Calculations on Br6 Ge2 Pb1 [#12] with GW (G0W0@HSE06) yield a calculated energy gap of 3.53 eV.
Calculations on Al1 Mo1 W2 [#131] with HSE06 yield a DOS within ~0.2 eV of EF of 0.342 states/eV per atom.
In the lab, Cu (Fm-3m) shows a volume of 11.81 Å³/atom (diffraction). Calculations on copper with CHGNet 0.3.0 (machine-learned potential) yield an average volume per atom of 11.8 A^3/atom.
Calculations on C2 Fe1 N2 S1 Se1 [#8] with r2SCAN+rVV10 (remark: not the ground state) yield an average distance between each S atom and its closest neighbour of 1.643 Å and an average distance between each Se atom and its closest neighbour of 1.791 Å.
Calculations on Pb4CdSTe4 [R-3m] (+3% uniaxial strain along [1-100], other dimensions held) with MACE-MPA-0 (machine-learned potential) yield an E_strain of 4.931 meV atom⁻¹ and a uniaxial stress σ (positive in tension) of 1.506 GPa.
With PBEsol, we obtain for Au1 Cu2 Mg1 [#139] a ΔHf of -0.22 eV atom⁻¹.
With PBEsol, we obtain for Al3 As5 Ga1 In1 [#44] an average volume per atom of 23.8 A^3/atom.
Calculations on SrMn2NAs [Cmcm] (on the lattice of CaMn2NAs) with PBEsol (remark: without LO-TO splitting) yield a maximum zone-center phonon frequency (no LO-TO splitting) of 769 cm⁻¹.
With PBEsol, we obtain for Lu1 Pd2 Sb2 Zr1 [#164] a lowest ω_opt(Γ) (< 0 if imaginary) of -43.31 cm⁻¹.
Calculations on Mn2GeTe4 [I-42m] with r2SCAN (remark: doubtful: it relaxed to a cell whose proportions differ from the given one's by over 8%) yield a total magnetic moment per atom of 0.00 Bohr magnetons per atom.
With LDA, we obtain for Al3 Mg3 O2 S1 Sb3 [#8] (keeping the Cd3Al3Sb3SO2 lattice) a DOS within ~0.4 eV of EF of 0.073 states/eV per atom.
Calculations on Pd1 S4 Sn1 [#12] with r2SCAN+D3(BJ) yield a ρ of 4.764 g/cm3, an average nearest-neighbour interatomic distance of 2.425 Å, a lattice parameter a of 11.25 Å, a b of 3.603 Å, a c of 6.184 Å and a lattice angle β of the conventional cell of 100.7 °.
With PBEsol, we obtain for YAgS2 [P-3m1] an average volume per atom of 20.5 A^3/atom.
Calculations on N2 Pd1 Y2 [#139] with MACE-MPA-0 (machine-learned potential) yield a lowest ω_opt(Γ) (< 0 if imaginary) of 106.6 cm⁻¹.
Calculations on Ag1 Br1 H1 I1 [#6] with LDA yield an effective mass of electrons of 0.38 m₀.
Calculations on Ba1 Cd5 [#191] with r2SCAN+SOC (remark: doubtful) yield a DOS within ~0.2 eV of EF of 0.412 states/eV per atom.
Calculations on Mo1 Pt3 [#59] with PBEsol yield a DOS within ~0.2 eV of EF of 0.713 states/eV per atom.
With PET-OMat-S+D3(BJ) (machine-learned potential), we obtain for Ag2 Ba1 Hf1 S1 Se3 [#1] a ΔHf of -1.03 eV atom⁻¹.
With SevenNet-0 (machine-learned potential), we obtain for Ni2 W1 [#71] (-2% biaxial strain parallel to (001)) an average volume per atom of 12.3 A^3/atom.
With r2SCAN, we obtain for Ag1 F6 Na1 [#148] (+2% axial strain in the [1-100] direction) a c of 14.55 Å, a ρ of 3.640 g/cm3, an average nearest-neighbour interatomic distance of 1.943 Å, a distance from fluorine to the closest atom in its first coordination shell of 1.890 Å, a d_max from F to its first coordination shell of 1.891 Å and an average Poisson strain of -0.629 %.
With r2SCAN, we obtain for Hg8 S5 Te3 [#156] (remark: without LO-TO splitting) a maximum zone-center phonon frequency (no LO-TO splitting) of 269 cm⁻¹.
Calculations on Cd1 Cu2 Sr1 [#166] with SCAN yield an average volume per atom of 22.4 A^3/atom.
With DD-r2SCANH, we obtain for Ca3PtO4 [I4/mmm] a calculated smallest direct gap of 4.574 eV.
Calculations on Cr2 V3 [#69] with PBEsol yield a DOS within ~0.4 eV of EF of 1.165 states/eV per atom.